DFT results

Formula; Symmetry; System; Theory; Remark; Result; measured
CeIrCoSi2; F222; -; GGA-PBEsol; -; "spin polarisation near the Fermi level 15.33 %; largest spin moment on one atom 0.286 μB"; -
Fe5Co4Pt intermetallic; P4/mmm; -; GGA-PBEsol; -; "spin polarisation near the Fermi level -59.13 %; largest spin moment on one atom 2.797 μB"; -
Cr3Fe; Cmcm; -; r²SCAN; doubtful; "spin polarisation near the Fermi level 20.35 %; largest spin moment on one atom 3.013 μB"; -
lead rhodium fluoride (PbRhF6); R-3m; -; AM05; doubtful: the smearing may have much effect on the result; "spin polarisation near the Fermi level -78.80 %; largest spin moment on one atom 0.537 μB"; -
copper nickel vanadium sulfide (CuNi2VS4); P-42m; -; N12; -; "spin polarisation near the Fermi level -43.19 %; largest spin moment on one atom 0.497 μB"; -
hafnium niobium chromium nitride (Hf4NbCrN6); Amm2; -; GGA-PBEsol; doubtful: two programs disagree under PBEsol; "spin polarisation near the Fermi level 16.79 %; largest spin moment on one atom 2.204 μB"; -
VAl4 intermetallic; Im-3m; -; GGA-PBEsol; -; "spin polarisation near the Fermi level -79.03 %; shear modulus (Hill average) 46.61 GPa; Young's modulus (Hill average) 116.8 GPa; elastic constant C11 131.2 GPa; elastic constant C12 52.34 GPa; elastic constant C44 52.13 GPa"; -
AgNiB2F8; P-3m1; -; GGA-PBEsol; -; "spin polarisation near the Fermi level -83.60 %; largest spin moment on one atom 1.099 μB"; -
manganese chromium iron silicide (Mn3Cr5Fe3Si5); R3m; -3% biaxial strain in the (0001) plane; GGA-PBEsol; doubtful; "spin polarisation near the Fermi level 34.29 %; largest spin moment on one atom 1.776 μB; energy relative to the unstrained cell 26.12 meV/atom; mean in-plane stress, positive in tension -13.01 GPa"; -
HfTi2Cr2N5; R-3m; -; BEEF-vdW; "not the ground state; doubtful"; spin polarisation near the Fermi level -15.18 %; -
EuPd5 intermetallic; P6/mmm; on the lattice of EuNi5; GGA-PBEsol; -; "spin polarisation near the Fermi level 70.08 %; largest spin moment on one atom 6.364 μB"; -
cobalt gallium selenide (Co2Ga2Se5); P-3m1; on the lattice of Mn2Ga2Se5; rVV10; doubtful; "spin polarisation near the Fermi level 55.39 %; magnetocrystalline anisotropy (positive for an easy axis) -0.005 meV/atom"; -
Yb2Eu2Bi2O; I4/mmm; +4.5% biaxial strain in the (001) plane, other dimensions held; GGA-PBEsol; 4f moments left out; "spin polarisation near the Fermi level 98.49 %; largest spin moment on one atom 6.633 μB; energy relative to the unstrained cell 38.01 meV/atom; mean in-plane stress, positive in tension 4.859 GPa"; -
scandium cobalt fluoride (ScCoF6); R-3; on the lattice of TlCoF6; r²SCAN; -; "spin polarisation near the Fermi level -100 %; largest spin moment on one atom 3.253 μB"; -
D019 Fe3Ga; P63/mmc; -1% biaxial strain in the (0001) plane; r²SCAN; -; "spin polarisation near the Fermi level -36.34 %; largest spin moment on one atom 2.496 μB"; unstrained Fe3Ga (Fm-3m): ordered moment 1.7 μB (for Fe)
LaIrCoO6; P312; at 2 GPa; GGA-PBEsol; -; "spin polarisation near the Fermi level 8.64 %; largest spin moment on one atom 0.764 μB"; -